Computed values

Al$_{2}$Ga$_{3}$N$_{3}$O$_{3}$ (Pmm2, #25) | HSE06 | bulk modulus 127 GPa
CuPd$_{2}$V (P4/mmm, #123) | HSE06 | bulk modulus 177 GPa
OSr (P6$_{3}$/mmc, #194) | PET-OMAD-S (machine-learned potential) | bulk modulus 74 GPa; vs measured: OSr (Fm-3m): bulk modulus 91 GPa (powder, high-pressure X-ray diffraction)
GeO$_{4}$PbZn (Pmc2$_{1}$, #26) | PBEsol | bulk modulus 68 GPa
ordered HfSn$_{0.5}$Si$_{0.5}$O$_{4}$ (Cmm2, #35) | MACE-MPA-0 (machine-learned potential) | bulk modulus 205 GPa
C$_{3}$Ta$_{3}$TiW$_{2}$ (P3m1, #156) | PET-OMat-S (machine-learned potential) (remark: doubtful: the cell is unstable against strain in DFT) | bulk modulus 237 GPa
AgSc$_{2}$Sn (Fm$\bar{3}$m, #225) | PBEsol | bulk modulus 87 GPa
B$_{4}$Co$_{6}$GdLa (P6/mmm, #191) | r2SCAN (remark: doubtful) | bulk modulus 205 GPa
CuPSSi (R3m, #160) | PET-OMAD-S (machine-learned potential) | bulk modulus 97 GPa
CsRbGe2F6 (Pm) | PET-MAD-S 1.6 (machine-learned potential) | bulk modulus 16 GPa
ordered Sn$_{0.5}$Si$_{0.5}$C$_{3}$ (P3m1, #156) | PET-OMat-S (machine-learned potential) | bulk modulus 202 GPa
In$_{3}$LaPt (I4mm, #107) | PET-OMAD-S (machine-learned potential) (remark: doubtful: it relaxed to a cell whose proportions differ from the given one's by over 8%) | bulk modulus 72 GPa
Mn$_{3}$NbRu$_{3}$Ta$_{2}$Ti$_{3}$ (Cmm2, #35) | PBEsol | bulk modulus 239 GPa
Ba$_{3}$HfO$_{9}$Ti$_{2}$ (P$\bar{3}$m1, #164) | MACE-MPA-0 (machine-learned potential) | bulk modulus 164 GPa
Cd$_{2}$CoMgO$_{4}$ (R3m, #160) | PET-OMat-S (machine-learned potential) (remark: not the ground state) | bulk modulus 102 GPa
Ca$_{2}$GaNRh (P4/mmm, #123) | PET-OMat-S (machine-learned potential) | bulk modulus 72 GPa
HfPtSi (F$\bar{4}$3m, #216) | PET-OMAD-S (machine-learned potential) | bulk modulus 155 GPa
ordered In$_{0.5}$Al$_{0.5}$O (Pna2$_{1}$, #33) | SevenNet-0 (machine-learned potential) | bulk modulus 39 GPa
F$_{6}$GeKLi (P312, #149) | PET-MAD-S 1.6 (machine-learned potential) | bulk modulus 33 GPa
Hf4C2SiSn (P-6m2) | PET-OMAD-S (machine-learned potential) | bulk modulus 146 GPa
Ag$_{5}$AuIn$_{2}$ (I4/mmm, #139) | PBEsol | bulk modulus 110 GPa
ordered Cd$_{0.4}$Zn$_{0.6}$Se$_{0.2}$Te$_{0.8}$ (R3m, #160) | Stillinger-Weber (force field) | bulk modulus 50 GPa
La$_{2}$LuNi$_{2}$ (Cmmm, #65) | HSE06 | bulk modulus 55 GPa
HfO$_{4}$Sn (Pmn2$_{1}$, #31) | PET-OMAD-S (machine-learned potential) | bulk modulus 191 GPa